First-principles data

NbMo$_3$S$_8$ in Imm2, no. 44, -0.8% uniaxial strain parallel to [100] by GFN1-xTB (tight binding) → volume per atom 17 Å³/atom
AlWCo$_6$ in P-6m2, no. 187 by r2SCAN → D(E) averaged from about 0.2 eV below to about 0.2 eV above E$_F$ 0.692 states/eV per atom, spin polarization near the Fermi level -47.66 %, maximum atom-resolved spin moment 1.312 μ_B
GeSi$_{11}$ in P3m1, no. 156, constrained to the PbSi$_{11}$ lattice by HSE06 → calculated E$_{gap}$ 1.2 eV
CdHg$_3$SeTe$_3$ in P4/mmm, no. 123 by PBE → D(E) averaged from about 0.2 eV below to about 0.2 eV above E$_F$ 0.505 states/eV per atom
MgMn$_6$Sn$_6$ in P6/mmm, no. 191, spin polarisation off by PBEsol (remark: doubtful) → D(E) averaged from about 0.4 eV below to about 0.4 eV above E$_F$ 1.586 states/eV per atom
ScAlN$_2$ in P3m1, no. 156 by r2SCAN → calculated E$_{gap}$ 3.7 eV
ilmenite-type ZnSnO$_3$ by PBEsol (remark: doubtful) → E − E(Cm) -137.6 meV/atom
AlGaP$_2$ in Ima2, no. 46 by PBE → volumetric mass density 3.153 g cm⁻³, mean nearest-neighbour (NN) spacing 2.383 Å, unit-cell parameter a 7.789 Å, b 7.788 Å, unit-cell parameter c 11.02 Å
ReSTe in R3m, no. 160 by optB88-vdW (remark: without LO-TO splitting) → highest optical phonon frequency at Γ 362 cm-1
HfS$_2$, free-standing 2D crystal by LAK → calculated E$_{gap}$ 2.1 eV
In6TeSSe4, atomically thin sheet by PBE+D3(BJ) (remark: doubtful: a label or description may not fit the structure that was computed) → distance between the outermost atomic planes 12.44 Å
rock-salt AlN, [001], [110] shear strain component = +1.2% by PBEsol → calculated E$_{gap}$ 4.4 eV; vs observed: unstrained AlN (P63mc): band gap = 6.1 eV
Ga$_2$AlN$_3$ in P6$_3$mc, no. 186 by PBE (remark: without LO-TO splitting) → highest optical phonon frequency at Γ 785 cm-1
HfZrW$_4$ in F-43m, no. 216 by r2SCAN → D(E) averaged from about 0.2 eV below to about 0.2 eV above E$_F$ 0.380 states/eV per atom
GeSn$_2$C$_3$ in P3m1, no. 156, at 2 gigapascals by rev-vdW-DF2 → D(E) averaged from about 0.2 eV below to about 0.2 eV above E$_F$ 0.253 states/eV per atom
LiNbO$_3$ in P2$_1$/c, no. 14, +3% uniaxial strain parallel to [010] by PBEsol → longest Li bond length in the first coordination shell 2.242 Å, mean strain normal to the load axis -1.178 %
WAl$_5$ in P6$_3$22, no. 182, -0.8% uniaxial strain parallel to [0001] by r2SCAN → volume per atom 15 Å³/atom
CoCuAl$_2$ in Cmme, no. 67 by PBE → volume per atom 13 Å³/atom
NiPtF6 in R-3, +1.5% biaxial strain in the (0001) plane by PBE+U → calculated E$_{gap}$ 2.3 eV
Ag$_3$As in Pm-3m, no. 221 by LDA → D(E) averaged from about 0.2 eV below to about 0.2 eV above E$_F$ 0.303 states/eV per atom
InGaO$_3$ in R-3, no. 148, (0001) in-plane biaxial strain of -0.8% by HSE06@PBE → calculated E$_{gap}$ 3.4 eV; vs observed: unstrained InGaO3 (β-Ga2O3 type, C2/m): band gap = 3.3 eV (approximate)
ScInGaN$_3$ in P3m1, no. 156 by revPBE → CBM effective mass 0.15 m_e
PtAl$_4$ in Ccce, no. 68 by PBE → D(E) averaged from about 0.2 eV below to about 0.2 eV above E$_F$ 0.369 states/eV per atom
Ga$_3$ScAl$_2$N$_6$ in P31m, no. 157, (0001) in-plane biaxial strain of +0.5% by PBEsol → E(ε) − E(0) 0.571 meV/atom, half-trace of the in-plane stress tensor (compression negative) 1.925 GPa
CrTiCN in Pmmm, no. 47, [010], [001] shear strain component = +4.5% by PBEsol → calculated E$_{gap}$ 0.0 eV
CaN$_2$ in I4/mmm, no. 139 by PBE+D3(BJ) → D(E) averaged from about 0.2 eV below to about 0.2 eV above E$_F$ 0.444 states/eV per atom, mean Fermi speed 5.479 10⁵ m/s
Mg2TiGeO6 in R3, -1.6% biaxial strain in the (0001) plane by rigid-ion Morse (force field) → volume per atom 10 Å³/atom
CdBiS$_2$Cl in Pnma, no. 62 by PBEsol → unit-cell parameter a 9.386 Å, b 3.954 Å, unit-cell parameter c 12.52 Å, volumetric mass density 6.017 g cm⁻³, mean nearest-neighbour (NN) spacing 2.604 Å, shortest Cl–neighbor distance in the first coordination shell 2.676 Å; vs observed: a = 9.541, b = 3.97, c = 12.545 Å (293 K, diffraction, on the paper's own axes)
In$_2$Ga$_2$SSe$_3$, free-standing 2D crystal, under an in-plane biaxial strain of -0.75% by PBE (remark: doubtful) → EA 4.1 eV
eitelite Na$_2$MgC$_2$O$_6$ by HSE06 → calculated E$_{gap}$ 6.5 eV
HfVO$_4$ in P4/mmm, no. 123 by r2SCAN → D(E) averaged from about 0.2 eV below to about 0.2 eV above E$_F$ 0.135 states/eV per atom, spin polarization near the Fermi level 99.80 %, maximum atom-resolved spin moment 1.105 μ_B
In3AlN4 in P3m1 by r2SCAN → calculated E$_{gap}$ 0.6 eV